the calcium silver antimonide CaAgSb (No. 62) was studied in ωB97X, where its calculated energy band gap equals 4.28 eV. C2N2Te3 (Pnma) (at 1 GPa) was studied in evGW0@PBEsol, where its calculated energy band gap equals 2.82 eV. Within PBE0-1/3+SOC, C2HCl5 (Pnma) (at 1.5 GPa) is found to have a calculated energy band gap of 7.53 eV. B₂GaIn₄Sb₇ (No. 44) was studied in DFT-HSE06, where its calculated energy band gap equals 0.00 eV. the Ti-Cr-Fe compound Ti₄CrFe₃ (No. 123) was studied in r²SCAN-L, where its calculated energy band gap equals 0.00 eV. Within DFT-HSE06, Ge₂NaS₄Y (No. 10) is found to have a calculated energy band gap of 1.79 eV. CsNaMgPb (Ama2) was studied in r²SCAN+rVV10, where its calculated energy band gap equals 0.00 eV. Within DFT-HSE06, Be₇CdS₅Se₃ (No. 156) is found to have a calculated energy band gap of 2.84 eV. Within PBEsol+DMFT, the nickel gold carbide Ni₃AuC (No. 221) is found to have a calculated energy band gap of 0.00 eV. Na4Y2ScInS8 (C2/m) (on the lattice of Na4Y2ScInSe8) was studied in DFT-HSE06, where its calculated energy band gap equals 2.02 eV. Within PBE0, the lithium gallium sulfide LiGaS₂ (No. 38) is found to have a calculated energy band gap of 1.93 eV. In experiments on LiGaS2 (Pna21), the band gap is 3.93 eV (300 K, optical absorption). Within r²SCAN-L, the strontium copper oxide SrCu₂O₂ (No. 141) (ε_[110] = +0.75%, uniaxial) is found to have a calculated energy band gap of 2.01 eV. Experiment gives unstrained SrCu2O2 (tetragonal, I41/amd) a band gap of 3.3 eV (direct). Within DD-r²SCANH+SOC, C8H4Br2O2 (C2/c) is found to have a calculated energy band gap of 6.16 eV. Within mTASK, Al₃Ga₅SSe₇ (No. 156) (P = 2 GPa) is found to have a calculated energy band gap of 1.74 eV. Within DFT (LDA), the niobium tin sulfide NbSnS₄ (No. 10) (using the NbPtS₄ cell parameters) is found to have a calculated energy band gap of 0.00 eV. Within r²SCANh, HfS₆Se₂Zr₃ (No. 166) is found to have a calculated energy band gap of 1.02 eV. Within HSEsol, the scandium copper sulfide Sc₂Cu₂S₅ (No. 84) is found to have a calculated energy band gap of 0.00 eV. LiO2I (C2/c) was studied in HSEsol, where its calculated energy band gap equals 1.12 eV. Within vdW-DF3-opt2, Cu2InGaO4 (R-3m) is found to have a calculated energy band gap of 0.52 eV. AsIn₅Sb₂SnTe (No. 1) (ε_biax = +3% in the (001) plane) was studied in DFT-HSE06, where its calculated energy band gap equals 0.00 eV. Br₆CaRbSb (No. 162) was studied in DFT-HSE06, where its calculated energy band gap equals 1.76 eV. Within DFT-PBEsol, In₃S₄SbTe₂ (No. 8) (ε_[001] = -0.8%, uniaxial) is found to have a calculated energy band gap of 1.36 eV. Within HSE03, the Fe-Sn compound Fe₇Sn (No. 139) is found to have a calculated energy band gap of 0.00 eV. the strontium platinum cadmium antimonide Sr₂Pt₃CdSb₄ (No. 115) was studied in MS1, where its calculated energy band gap equals 0.00 eV. RhGe2 (Fm-3m) was studied in vdW-DF3-opt2, where its calculated energy band gap equals 0.00 eV. Within rVV10, Mn2Pd3Ge (P-3m1) (at 6 GPa) is found to have a calculated energy band gap of 0.00 eV. Within CAM-B3LYP, C₂H₄FNS (No. 2) (P = 2 GPa) is found to have a calculated energy band gap of 7.00 eV. Within DFT-r2SCAN, the Cu-Ag-In compound Cu₃Ag₃In₂ (No. 166) (+3% biaxial strain in (101̄0), no Poisson relaxation) is found to have a calculated energy band gap of 0.00 eV. S (No. 15) was studied in HSE06+D3, where its calculated energy band gap equals 2.97 eV. Measurements on S (native sulfur, Fddd) find a band gap of 2.6 eV (approximate). Au2In2Bi (P3m1) (on the lattice of Au2In2Sb) was studied in HLE17, where its calculated energy band gap equals 0.00 eV. Within BLYP, the W-Ir compound WIr₅ (No. 38) (ε_biax = +2.4% in the (100) plane) is found to have a calculated energy band gap of 0.00 eV. Within GW (G₀W₀@PBEsol), cristobalite-like GeSe2 (I-42d) is found to have a calculated energy band gap of 2.36 eV. Experiment gives GeSe2 (P21/c) a band gap of 2.74 eV (at an unstated temperature).